DFT results

zincblende aluminum arsenide in F-43m, cubic, 3 GPa by PBE => average volume per atom 22.5 Å3/atom [experiment: AlAs (F-43m) at ambient pressure: volume 22.67 Å³/atom (diffraction)]